Mg2IrAu (Fm-3m, No. 225) by r2SCAN meta-GGA -> volume 15.8 Å^3/atom
Rb2Cd2O3 (P2_1/c, No. 14) by r2SCAN meta-GGA -> density 5.42 g/cm^3, E_hull (compound itself excluded from the hull) -7 meV atom⁻¹, cohesive energy 2.99 eV atom⁻¹
SrMn4O5 (C2, No. 5) by r2SCAN+U -> magnetic moment 0.50 Bohr magnetons per atom
TmPt2In (Fm-3m, No. 225) by DFT (PBE) (remark: 4f moments left out) -> magnetic moment 0.00 Bohr magnetons per atom
Be3N2 (Pn-3m) by r2SCAN meta-GGA -> density 2.75 g/cm^3, cohesive energy 5.11 eV atom⁻¹; vs expt.: Be3N2 (cubic, Ia-3): density 2.71 g/cm³
K2FeIO6 (R-3m, No. 166) by r2SCAN+U -> maximum atomic magnetic moment μ_max 3.91 Bohr magnetons, magnetization 0.00 T, energy change from FM to the most stable non-FM ordering -45 meV per magnetic atom
CuTaO3 (C2/m, No. 12) by r2SCAN meta-GGA -> theoretical Eg^dir 1.83 eV; vs expt.: CuTaO3 (R-3c): band gap 2.23 eV (powder, diffuse reflectance)
LuGeSe3 (R-3, No. 148) by HSE06 hybrid DFT -> theoretical VBM–CBM gap 2.08 eV